Computed values

crystal & space group & case & theory & remark & average volume per atom [A^3/atom] & expt. \\
\hline
PtTaS2Te2 & P3m1 & - & vdW-DF2 & - & 26 & - \\
alpha-PbO2-type magnesium hydride & - & +1.6% uniaxial strain along [010] & TM & - & 10 & unstrained MgH2 (P42/mnm): volume = 10.27 Å³/atom (diffraction) \\
AgZnAlSe3 & Cc & - & HSE06 hybrid DFT & - & 24 & - \\
ScAuCd & P4/mmm & - & DFT (PBEsol) & - & 19 & - \\
BeCu2GeS4 & Aem2 & - & HSE06 hybrid DFT & - & 17 & - \\
TaAu2 & P6/mmm & - & OFR2 & - & 17 & - \\
Sr2Sc2O5 & P4/mmm & - & r2SCAN meta-GGA & - & 15 & - \\
Mn2NbTe4 & C2/m & - & DFT (PBEsol) & - & 23 & - \\
Ta2Nb2C5 & Cm & -1.2% biaxial strain in the (001) plane & PET-OMat-S (machine-learned potential) & - & 12 & - \\
Mn5NiCu4 & P3m1 & - & SevenNet-0 (machine-learned potential) & not the ground state & 11 & - \\
ordered In2.5Al0.5N2P & P3m1 & +2% uniaxial strain along [11-20] & PET-OMat-S (machine-learned potential) & - & 18 & - \\
ordered Hf0.75Zr0.25O2 & P-4m2 & -3% biaxial strain in the (001) plane & r2SCAN meta-GGA & - & 11 & - \\
YZr2Co4Zn & R-3m & - & DFT (PBEsol) & - & 15 & - \\
γ-trititanium pentoxide & - & - & DFT (PBEsol) & - & 10 & volume = 10.68 Å³/atom (300 K, diffraction) \\
B5N3As2 & Cm & -2% biaxial strain in the (001) plane & DFT (PBEsol) & - & 8 & - \\
Nb3Zr3VBi2 & P-62m & - & SOGGA & - & 20 & - \\
AlHBrI & P-3m1 & - & r2SCAN+D3(BJ) & - & 20 & - \\
AgNi3Cu2 & P-3m1 & - & r2SCAN meta-GGA & - & 12 & - \\
Ca2Pt2Ga & Immm & - & PET-OMat-S (machine-learned potential) & - & 22 & - \\
CeYAg4In2 & P4/mmm & - & MACE-MPA-0 (machine-learned potential) & - & 22 & - \\
Gd2Pd6In & P-3m1 & -0.75% uniaxial strain along [0001] & DFT (PBEsol) & - & 18 & - \\
Mg2Ge2P3As & C2 & - & r2SCAN meta-GGA & - & 23 & - \\
Sb2Se2Te & R-3m & +2% uniaxial strain along [0001] & HSE06+D3 & - & 29 & unstrained Sb2Se2Te (R3m): volume = 28.79 Å³/atom (diffraction) \\
trigonal barium disilicide & P-3m1 & -2% uniaxial strain along [1-100] & MS-PBEl & - & 25 & unstrained BaSi2 (P-3m1): volume = 25.20 Å³/atom (diffraction) \\
Sr2MnWO6 & P21/c & - & r2SCAN meta-GGA & not the ground state & 13 & volume = 12.92 Å³/atom (diffraction) \\
CaF2-type nickel disilicide & - & - & rSCAN & - & 13 & volume = 13.17 Å³/atom (diffraction) \\
C3H5N3O8 & Cmc21 & at 8 GPa & r2SCAN+D3(BJ) & - & 8 & C3H5N3O8 (Cmc21) at ambient pressure: volume = 10.48 Å³/atom (293 K, diffraction) \\
CuGaP2Se6 & P-31c & - & HSE06+D3 & - & 23 & - \\
Zn7S2Te5 & R3m & - & r2SCAN meta-GGA & - & 26 & - \\
CClSb & I4mm & at 1.5 GPa & HSE06+D3 & - & 31 & - \\
HfSb & P213 & - & DFT (PBEsol) & - & 22 & - \\
Li2TiI6 & P-31m & - & rev-vdW-DF2 & - & 32 & - \\